GdIn (Pm-3m): calculated and measured properties

### Volume
| source | value | notes |
|---|---|---|
| DFT-PBEsol | 26.19 Å³/atom | calculated |
| PET-OMat-S (machine-learned potential) | 27.51 Å³/atom | calculated |
| DFT-r2SCAN | 27.19 Å³/atom | calculated |
| measured | 28.09 Å³/atom | diffraction |

### Lattice constant a
| source | value | notes |
|---|---|---|
| DFT-PBEsol | 3.741 Å | calculated |
| measured | 3.83 Å | CsCl type, X-ray diffraction |